Computed values

HgMg4Te5 (space group I-4), (100) surface, 20.4 Å film by DFT-r2SCAN → ionization potential (IP) 5.79 eV
Cd₆Se₅Te (space group P1), neutral missing cadmium atom (site 6 of 6), calculated in a cell of 24 atoms by DFT-PBEsol (remark: doubtful) → net spin magnetization integrated over the cell 0.336 μB, largest single-site spin moment (m_max) 0.062 μB
CdMgSSe (space group R3m), (11-20)-oriented surface, t_film = 6.3 Å by SevenNet-l3i5+D3(BJ) (machine-learned potential) → surface energy σ 0.64 J m-2
CoIr (space group P4/mmm) by DFT (LDA) → vL (polycrystal) 5.919 km/s, S-wave velocity of the polycrystalline material 3.366 km/s, θD from the mean sound velocity 488.4 K
monoclinic ZrO₂ by DFT-PBEsol → lattice parameter along the a axis 5.131 Å, length of lattice vector b 5.215 Å, lattice constant c 5.297 Å, mass per unit volume 5.857 g/cm^3, ⟨dNN⟩ 2.084 Å, β (conventional cell) 99.58 degrees; vs experimental value: a = 5.151, b = 5.212, c = 5.317 Å (high-resolution neutron powder diffraction, on the paper's own axes), density 5.69 g/cm³ (baddeleyite, pigment, specific gravity)
TiNb₂CN₂ (space group I4mm), (110)-oriented surface, t_film = 6.6 Å by rev-vdW-DF2 → average DOS within approximately ±0.2 eV of the Fermi level 0.441 states/eV per atom
TaMoN₂ (space group P-3m1), (10-10)-oriented surface, t_film = 9.9 Å by rev-vdW-DF2 → WF 4.51 eV
α-cristobalite SiO₂, (100)-oriented surface, t_film = 5.0 Å by DFT-HSE06 → ionization potential (IP) 9.92 eV; vs experimental value: SiO2 (amorphous): ionisation energy 9.4 eV